crystal & space group & case & experimental value & theory & remark & result \\
\hline
CuSnO2 & P4mm & - & - & LDA & doubtful & density of states within about 0.2 eV of the Fermi level 0.379 states/eV per atom \\
CuZnO$_2$ & R$\bar{3}$m & pressure: 12 GPa & - & HSE06 & - & theoretical band gap 0.00 eV \\
rock-salt TiC & Fm-3m & - & volume = 10.13 Å³/atom (diffraction) & PBEsol & - & volume 9.9 Å³/atom \\
anti-CdCl2-type Cs$_2$O & - & -1.2% (0001) biaxial strain & - & PBEsol & - & lowest optical phonon at the zone centre (negative if imaginary) 50.92 cm⁻¹; mean electronic relative permittivity 4.720; long-wavelength refractive index (mean over directions) 2.172 \\
NbPtTe4 & P2/m & at 3 GPa & - & LDA & - & density of states within about 0.2 eV of the Fermi level 0.651 states/eV per atom \\
hexagonal La$_2$O$_3$ & P$\bar{3}$m1 & -1.5% (0001) biaxial strain & unstrained La2O3 (P-3m1): highest zone-centre phonon = 408 cm⁻¹ (single crystal, Raman spectroscopy) & PBEsol & without LO-TO splitting & highest zone-center phonon 442 cm-1 \\
PtPdSi$_2$ & Pmc2$_1$ & +3.6% (010) biaxial strain & - & PBE & - & lattice constant a 3.685 Å; lattice constant b 5.878 Å; lattice constant c 5.827 Å; density 9.411 g/cm³; mean distance to the nearest neighbour 2.457 Å; shortest distance from Pd to its first shell of neighbours 2.469 Å \\
marcasite FeS2 & Pnnm & -2% biaxial strain in the (001) plane & unstrained FeS2 (Pnnm): highest zone-centre phonon = 455 cm⁻¹ (Raman scattering) & PET-OMAD-S (machine-learned potential) & without LO-TO splitting & highest zone-center phonon 483 cm-1 \\
ordered Mg$_{0.5}$Cd$_{0.5}$GaAlO$_4$ & Imm2 & uniaxially strained by +1% along [100] & - & r2SCAN & - & longest distance from O to its first shell of neighbours 2.100 Å; mean transverse strain -0.297 % \\
LaYTi2O6 & Pm & on the lattice of LaYSc2O6 & - & PBE & - & density of states within about 0.2 eV of the Fermi level 0.304 states/eV per atom; spin polarisation near the Fermi level 98.41 %; largest spin moment on one atom 0.771 μB \\
orthorhombic ZnSiN$_2$ & - & uniaxially strained by +0.5% along [100] & - & optB88-vdW & - & volume 10.6 Å³/atom \\
WAl$_5$ & P6$_3$22 & - & - & PBE & - & volume 15.5 Å³/atom \\
PtCo$_2$Ni & P4/mmm & - & - & PBE & - & magnetic moment 1.16 μB/atom \\
CoCu2In & P4mm & - & - & PBEsol & - & formation energy 0.15 eV/atom \\
WO3 & P-421m & - & WO3 (monoclinic, P21/c): density = 7.2 g/cm³ & PBE & - & lattice constant a 7.652 Å; lattice constant c 3.921 Å; density 6.707 g/cm³; mean distance to the nearest neighbour 1.810 Å \\
Th$_2$N$_2$Se & I4/mmm & - & - & PBEsol & - & hole mass (harmonic mean over directions) 0.394 m_e; shear modulus (Hill average) 28.32 GPa; Young's modulus (Hill average) 76.70 GPa; elastic constant C11 208.0 GPa; elastic constant C12 58.89 GPa \\
Mg$_2$CdO$_3$ & C2/m & +1.5% (100) biaxial strain & - & HSE06@PBE & - & theoretical smallest direct gap 3.863 eV \\
InS & P6$_3$/mmc & cell parameters taken from InSe & unstrained InS (orthorhombic, Pnnm): band gap = 2.07 eV (4.2 K) & r2SCAN & - & theoretical band gap 0.80 eV \\
ordered AlP$_{0.25}$As$_{0.25}$Sb$_{0.5}$ & Cm & +2% biaxial strain parallel to (100), zero out-of-plane strain & - & PBEsol & - & theoretical band gap 0.27 eV \\
SiC & P2$_1$ & - & SiC (24-layer polytype, R3m): volume = 10.37 Å³/atom (diffraction) & PBEsol & - & volume 10.4 Å³/atom \\
Ag$_2$VNbO$_6$ & Fm$\bar{3}$m & - & - & LDA & - & electron effective mass 0.27 m_e \\
ordered NbW$_{0.5}$Mo$_{0.5}$Si$_4$ & Cmm2 & - & - & LDA & - & formation energy -0.53 eV/atom \\
GaAl$_2$N$_3$ & Cm & Cm configuration, 39% heteroatomic pairs & GaAl2N3 (alloy, P63mc): band gap = 4.87 eV (film, optical transmittance and reflectance) & HSE03 & - & theoretical band gap 4.18 eV \\
CrMnTe2 & R3m & - & - & SCAN & doubtful: it includes the strain energy of another functional's geometry & formation energy -0.25 eV/atom \\